## InGa₅P₃Sb₃ (space group Cm)
PET-OMat-S (machine-learned potential) results
volume: 26.1 A^3/atom

## GaAlAs₂ (space group P3m1)
PBE+D4 results
CBM effective mass: 0.05 mₑ

## VNbSe4 (space group Cmmm), -2% biaxial strain in the (001) plane
DFT (PBEsol) results
unit cell dimension a: 8.496 Å
lattice constant b: 8.559 Å
c-axis lattice parameter: 3.414 Å
density: 6.149 g/cm^3
avg. NN distance r_NN: 2.435 Å
minimum first-shell distance around V: 2.408 Å

## Rb₂NiTe₂ (space group Immm)
AM05 results
calculated VBM–CBM gap: 0.16 eV

## IrNiSi₄ (space group P4/mmm)
MACE-MPA-0 (machine-learned potential) results
volume: 14.5 A^3/atom

## ScRuFe₂O₆ (space group R3)
WC results
electronic density of states near the Fermi level (within about 0.2 eV): 0.381 states/eV per atom
spin polarisation in the vicinity of the Fermi level: -78.01 %
maximum atom-resolved spin moment: 3.566 Bohr magnetons

## Pb₂Si₄CGe₅ (space group P3m1)
DFT-LDA results
remark: doubtful: it includes the strain energy of another functional's geometry
formation enthalpy: 0.43 eV per atom

## CuAu-I ordered InGaAs₂ (space group P-4m2)
DFT (PBEsol) results
volume: 25.5 A^3/atom

## CuGaSTe (space group I2₁2₁2₁), -0.8% biaxial strain in the (010) plane
PBE+D3(BJ) results
calculated VBM–CBM gap: 0.26 eV

## ZrPtS₄ (space group P2/m), -1% biaxial strain in the (100) plane
PBE+rVV10L results
calculated minimum vertical band gap: 0.768 eV

## Pb₂MgFeO₄ (space group Pmmm)
DFT (PBEsol) results
volume: 14.0 A^3/atom

## Li₈SnO₆ (space group R-3), at 9 GPa
MACE-MPA-0 (machine-learned potential) results
volume: 8.5 A^3/atom
experiment: Li8SnO6 (R-3) at ambient pressure: volume 8.77 Å³/atom (diffraction)